formula & space group & case & measured & method & incompressibility [GPa] \\
\hline
Si5P4 & No. 82 & - & - & DFT (r2SCAN) & 67 \\
MgBeSi & No. 194 & - & - & DFT (r2SCAN) & 74 \\
TmNi2B2 & C2/c & no spin & - & DFT (PBE) & 167 \\
Ti6SnBSb & P-6 & no spin & - & DFT (r2SCAN) & 130 \\
Li2TaN2 & No. 164 & - & - & DFT (r2SCAN) & 150 \\
RbMo3O9 & No. 12 & - & - & r²SCAN+rVV10 & 52 \\
thallium(I) orthovanadate & No. 44 & - & - & r²SCAN+rVV10 & 34 \\
Li2MnF5 & No. 15 & - & - & r²SCAN+rVV10 & 60 \\
K2MgSn & No. 194 & - & - & r²SCAN+rVV10 & 17 \\
Ni8As & No. 139 & no spin & - & DFT (PBE) & 195 \\
RuPdGa2 & No. 225 & - & - & DFT (r2SCAN) & 194 \\
HgCdTe2 & No. 19 & - & - & r²SCAN+rVV10 & 22 \\
Ce3AcTe2F8 & Pmc21 & - & - & r²SCAN+U & 90 \\
CoTaO4 & No. 109 & no spin & - & r²SCAN+U & 245 \\
ZrTiZn2 & No. 225 & - & - & DFT (r2SCAN) & 119 \\
R-phase bismuth iron oxide & - & - & bulk modulus = 100 GPa (powder, synchrotron XRD in a diamond anvil cell at room temperature) & r²SCAN+U & 112 \\